Calculated properties

[r2SCAN+D4] Ag3CuF48Ta8 (space group No. 2) (remark: the magnetic order is undecided): net magnetic moment = 0.1 μB per atom
[a fit to the RPA's screening (on r2SCAN's bands)] SSe2Zn3 (space group No. 9): inverse range of the screening = 1.24 Å⁻¹
[r2SCAN] BaO64Sc32Sr15 (space group No. 42): density = 4.59 g/cm³, energy above competing phases = 37 meV/atom, cohesive energy = 6.64 eV/atom
[r2SCAN] PrRuSi(001) surface (space group No. 129): surface energy = 0.5 J/m²
[r2SCAN] CaGeO3(100) surface (space group No. 2): surface energy = 0.6 J/m²
[r2SCAN+U, without spin-orbit coupling, at 300 K] MoO6Sc2 (space group No. 136): density-of-states mass of the electrons = 4.29 mₑ, density-of-states mass of the holes = 2.18 mₑ
[r2SCAN] RbS8Zr4 (space group No. 166): bulk modulus = 24 GPa
[HSE06] Al2BiNdO6 (space group No. 44): density = 7.84 g/cm³, energy above competing phases = 48 meV/atom
[DFT (r2SCAN+U)] cubic spinel CoFe2O4, start: r²SCAN+U: band gap of the r2SCAN+U run from which G0W0 starts = 0.83 eV
[r2SCAN] CoGeLiTi(111) surface (space group No. 216), spin polarisation off (remark: may be polar): surface energy = 1.8 J/m²
[r2SCAN] Fe5Ni7(312) surface (space group No. 12) (remark: on (312), next to Fe, at a higher saddle than the lowest, with the bond at 1.06 Å): transition-state energy for splitting H2 in r2SCAN = -0.02 eV
[r2SCAN] GdMg2Sn (space group No. 123): largest atomic moment = 7.29 μB, magnetisation = 0.00 T, size of the spin polarisation at Fermi level = 0.00 %, lead of parallel spins over the best other order = -46 meV per magnetic atom
[r2SCAN] Cu2HgTm2(001) surface (space group No. 127): surface energy = 1.3 J/m²
[r2SCAN] B4Hf3 (space group No. 71): surface energy of the lowest termination of the easiest face at the B-rich limit = 1.95 J/m², work function of the lowest termination of the easiest face at the B-rich limit = 3.51 eV
[HSE06] Ra2Nb2O7 (space group Cmcm): theoretical least direct gap = 3.97 eV, theoretical band gap with spin-orbit coupling = 3.91 eV, density = 7.51 g/cm³, energy above competing phases = 24 meV/atom
[r2SCAN+rVV10] PdW7Se16 (space group P1): shear modulus = 30 GPa, Young's modulus = 75 GPa
[PBEsol] IrSr4Zn3 (space group No. 25): volume = 28 Å³ per atom
[HSE06] ordered GeTe0.8S0.2 (space group No. 44): theoretical band gap = 0.6 eV
[r2SCAN+U] rosiaite-type MnO6Sb2: free energy of adsorbed OH = 1.08 eV, overpotential of oxygen evolution = 0.76 V, free energy of the step from OH to O = 1.99 eV, distance from 1.6 eV of the free energy of the step from OH to O = 0.39 eV
[r2SCAN+rVV10] ordered Hg0.25Cd0.75S (space group No. 215): elongation of the equilibrium shape = 1, flatness of the equilibrium shape = 1, share of the equilibrium shape on its main form of face = 70.8 %, mean surface energy of the equilibrium shape = 0.53 J/m², formation energy of a 5 nm particle = -0.534 eV per atom, sphericity of the equilibrium shape = 0.94
[r2SCAN+rVV10] Hg2MgSe4Zn (space group No. 82): theoretical band gap = 0.8 eV
[r2SCAN+rVV10] S2Sb (space group No. 12): net magnetic moment = 0.0 μB per atom
[r2SCAN+U] pyrophanite (MnTiO3) (space group R-3), (0001) surface: adsorption energy of H2O on a metal or metalloid ion = -0.88 eV, adsorption energy of CO on a metal or metalloid ion = -0.46 eV, adsorption energy of CO on a metal or metalloid ion less that of H2O = 0.42 eV
[r2SCAN] AlB2-type Si2Y, osmium dissolved at low concentration: heat of solution of Os = -1.64 eV, heat of solution of Os at saturation = -0.18 eV, change of volume by one atom of Os = -0.2 Å³
[r2SCAN+rVV10] Li3PS4 (space group No. 31): formation energy = -1.1 eV per atom
[r2SCAN] Na2NbO4Rb (space group No. 11): hole self-trapping energy = 0.83 eV, depth of the self-trapped hole's level = 2.24 eV, depth of the level of a hole self-trapped on O = 2.24 eV
[r2SCAN] AuInSe2 (space group I-42m): density = 6.74 g/cm³, energy above competing phases = -9 meV/atom, cohesive energy = 3.19 eV/atom
[HSE06] NaMgF3 (space group Cmcm): theoretical band gap = 9.4 eV
[r2SCAN] inverse trirutile Cr2O6Te(211) surface: surface energy = 1.4 J/m²
[r2SCAN] FeGa (space group No. 166), He_i: binding energy of one added He atom = -3.15 eV, volume that one added He atom takes up = 10.6 Å³, change of the cell's net moment with one He atom added = 0.00 μB
[r2SCAN] Ag6AlMg2 (space group No. 136): shear modulus = 31 GPa, Young's modulus = 83 GPa
[r2SCAN+U] β-CrO4P: volume = 10 Å³ per atom [expt.: CrO4P (Imma): volume 11.74 Å³/atom (diffraction)]